Simulation summary

Crystal  Space group  Case  Method  Remark  Result  lab value
2H-NbLiS2  -  external pressure of 12 GPa  PET-OMat-S (machine-learned potential)  -  κ_l,avg (300 K) 20.24 W/mK; basal-plane (⊥ c) lattice thermal conductivity at T = 300 K 23.79 W/mK; κ_L along the c axis at 300 K 13.13 W/mK; κ_l,avg (300 K, no isotope scattering) 20.74 W/mK  -
AlIn2P3  I-4m2  -  PET-OMAD-S (machine-learned potential)  -  κ_l,avg (300 K) 29.21 W/mK; basal-plane (⊥ c) lattice thermal conductivity at T = 300 K 32.45 W/mK; κ_l,avg (300 K, no isotope scattering) 29.29 W/mK  -
fluorite-type strontium fluoride  -  (001) in-plane biaxial strain of -2.4%  PET-OMat-S (machine-learned potential)  -  κ_l,avg (300 K) 8.887 W/mK; basal-plane (⊥ c) lattice thermal conductivity at T = 300 K 8.533 W/mK; κ_L along the c axis at 300 K 9.594 W/mK; κ_l,avg (300 K, no isotope scattering) 8.900 W/mK  SrF2 (Fm-3m): thermal conductivity = 8 W/(m K) (undoped); unstrained SrF2 (Fm-3m): thermal conductivity = 8 W/(m K) (295 K); unstrained SrF2 (cubic, Fm-3m): thermal conductivity = 8.3 W/(m K) (single crystal, 300 K)
rock-salt calcium selenide  Fm-3m  -  PET-OMat-S (machine-learned potential)  -  κ_l,avg (300 K) 13.06 W/mK; κ_l,avg (300 K, no isotope scattering) 14.18 W/mK  -
akimotoite (magnesium metasilicate)  -  -  PET-OMat-S (machine-learned potential)  -  κ_l,avg (300 K) 20.26 W/mK; basal-plane (⊥ c) lattice thermal conductivity at T = 300 K 22.28 W/mK; κ_L along the c axis at 300 K 16.21 W/mK; κ_l,avg (300 K, no isotope scattering) 20.60 W/mK  MgSiO3 (enstatite, Pbca): thermal conductivity = 4.34 W/(m K) (293 K), thermal conductivity = 4.47 W/(m K) (293 K)
BeZnS2  P3m1  +1% uniaxial strain along [0001]  PET-OMAD-S (machine-learned potential)  -  κ_l,avg (300 K) 31.40 W/mK; basal-plane (⊥ c) lattice thermal conductivity at T = 300 K 34.55 W/mK; κ_L along the c axis at 300 K 25.10 W/mK; κ_l,avg (300 K, no isotope scattering) 34.01 W/mK  -
rock-salt magnesium sulfide  -  -  DFT-PBEsol  -  κ_l,avg (300 K) 18.70 W/mK; κ_l,avg (300 K, no isotope scattering) 19.72 W/mK  -
rhombohedral BaTiO3  R3m  at 5 GPa  DFT-PBEsol  doubtful  κ_l,avg (300 K) 5.866 W/mK; basal-plane (⊥ c) lattice thermal conductivity at T = 300 K 5.802 W/mK; κ_L along the c axis at 300 K 5.994 W/mK; κ_l,avg (300 K, no isotope scattering) 5.890 W/mK  BaTiO3 (P4mm) at ambient pressure: thermal conductivity = 6.2 W/(m K) (300 K), thermal conductivity = 5.5 W/(m K) (in the basal plane, 300 K, steady state), thermal conductivity = 2.6 W/(m K) (single crystal, along c, 295 K, frequency-domain thermoreflectance)
half-Heusler ScNiSb  F-43m  -2.4% uniaxial strain along [001]  PET-OMat-S+D3(BJ) (machine-learned potential)  -  κ_l,avg (300 K) 15.86 W/mK; basal-plane (⊥ c) lattice thermal conductivity at T = 300 K 15.41 W/mK; κ_L along the c axis at 300 K 16.74 W/mK; κ_l,avg (300 K, no isotope scattering) 16.41 W/mK  unstrained ScNiSb (F-43m): thermal conductivity = 8.1 W/(m K) (295 K, measured total)
PdK2C2  P-3m1  -  PET-OMat-S (machine-learned potential)  -  κ_l,avg (300 K) 5.100 W/mK; basal-plane (⊥ c) lattice thermal conductivity at T = 300 K 1.464 W/mK; κ_L along the c axis at 300 K 12.37 W/mK; κ_l,avg (300 K, no isotope scattering) 5.224 W/mK  -
zinc-blende AlP  F-43m  at 1 GPa  DFT-PBEsol  -  κ_l,avg (300 K) 87.64 W/mK; κ_l,avg (300 K, no isotope scattering) 87.64 W/mK  AlP (zincblende, F-43m) at ambient pressure: thermal conductivity = 90 W/(m K) (298 K)
Al2AsP  P-4m2  1:1 superlattice  PET-OMAD-S (machine-learned potential)  -  κ_l,avg (300 K) 47.99 W/mK; basal-plane (⊥ c) lattice thermal conductivity at T = 300 K 50.15 W/mK; κ_L along the c axis at 300 K 43.67 W/mK; κ_l,avg (300 K, no isotope scattering) 47.99 W/mK  -
hexagonal lithium phosphide  P63/mmc  -  DFT-PBEsol  doubtful  κ_l,avg (300 K) 3.277 W/mK; basal-plane (⊥ c) lattice thermal conductivity at T = 300 K 3.333 W/mK; κ_L along the c axis at 300 K 3.166 W/mK; κ_l,avg (300 K, no isotope scattering) 3.298 W/mK  -
magnesium telluride  F-43m  -  PET-MAD-S 1.6 (machine-learned potential)  -  κ_l,avg (300 K) 17.04 W/mK; κ_l,avg (300 K, no isotope scattering) 17.91 W/mK  -
ZnCdS2  P-4m2  external pressure of 1 GPa  PET-MAD-S 1.6+D3(BJ) (machine-learned potential)  -  κ_l,avg (300 K) 12.65 W/mK; basal-plane (⊥ c) lattice thermal conductivity at T = 300 K 13.67 W/mK; κ_L along the c axis at 300 K 10.60 W/mK; κ_l,avg (300 K, no isotope scattering) 13.52 W/mK  -
rhombohedral perovskite potassium niobate  -  (0001) in-plane biaxial strain of -1.5%  PET-MAD-S 1.6+D3(BJ) (machine-learned potential)  -  κ_l,avg (300 K) 9.392 W/mK; basal-plane (⊥ c) lattice thermal conductivity at T = 300 K 9.467 W/mK; κ_L along the c axis at 300 K 9.242 W/mK; κ_l,avg (300 K, no isotope scattering) 9.455 W/mK  unstrained KNbO3 (orthorhombic, Amm2): thermal conductivity = 4 W/(m K)